Calculated properties

r2SCAN gives Hf2Ta3C5 [R-3m] an average volume per atom of 12 Å^3/atom.
PBE predicts that L10 PtZn (-1% isotropic strain within the (001) plane) has an average volume per atom of 15 Å^3/atom. As measured, unstrained PtZn (P4/mmm) has a volume of 14.40 Å³/atom (diffraction).